DFT results

WHfC2 [R-3m, rhombohedral]; r2SCAN meta-GGA; lattice parameter a: 3.165 Å; c-axis length: 15.55 Å; theoretical density: 14.26 g/cc; ⟨d_NN⟩: 2.223 Å
PtHfS4 [P2/m, monoclinic]; optB88-vdW; electron effective mass: 0.41 m₀
AlIn6P3Sb4 [R3m, rhombohedral], at a pressure of 0.5 GPa; PET-OMat-S (machine-learned potential) (remark: without LO-TO splitting); highest Γ-point phonon frequency: 310 cm⁻¹
wurtzite AlAs, biaxially strained by +1% in the (0001) plane; revPBE+D3(BJ); frequency of the lowest Γ-point optical mode (negative values denote imaginary frequencies): 67.88 cm⁻¹
Cu3AuGe4 [P2/m, monoclinic], under uniaxial strain of +3% in the [100] direction; DFT (PBE); electronic density of states near the Fermi level (within about 0.2 eV): 0.354 states/eV per atom
CdI2-type SnSe2, uniaxially strained by -2.25% along [1-100], zero transverse strain; PET-OMat-S+D3(BJ) (machine-learned potential) (remark: without LO-TO splitting); highest Γ-point phonon frequency: 251 cm⁻¹
BaCaTi2O6 [P4/mmm]; r2SCAN meta-GGA; electron effective mass: 0.62 m₀
AgMo7 [C2/m, monoclinic], biaxially strained by +2% in the (001) plane; DFT (PBE); electronic density of states near the Fermi level (within about 0.2 eV): 0.694 states/eV per atom
GaB7N4P4 [Pmm2, orthorhombic], at a pressure of 3 GPa; PBE+D3(BJ); volume: 11.5 Å³ per atom
InTe, sheet; DFT (PBEsol); E_vac − E_VBM: 5.49 eV
CuInS2 [P3m1]; PBE+D3; volume: 21.4 Å³ per atom; vs measured: CuInS2 (I-42d): volume 21.04 Å³/atom (diffraction)
Ga4PAs2Sb [Pm]; mBJ; electron effective mass: 0.08 m₀
Ni2Pd2GeSi3 [Pm, monoclinic], sheared by +1.5% between the [010] and [100] axes; SevenNet-0 (machine-learned potential) (remark: doubtful: it relaxed to a cell whose proportions differ from the given one's by over 8%); energy relative to the unstrained structure: 0.590 meV/atom; shear stress τ: 0.888 GPa
ordered RuGe0.5Si0.5 [P2_1, monoclinic]; DFT (PBE); compression modulus: 188 GPa
AgMg14Sb [P-6m2, hexagonal]; DFT (PBEsol); volume: 21.7 Å³ per atom
LaSe [Fm-3m], on the lattice of LaS; DFT (PBEsol); electronic density of states near the Fermi level (within about 0.2 eV): 0.518 states/eV per atom; mean Fermi speed: 7.665 10⁵ m/s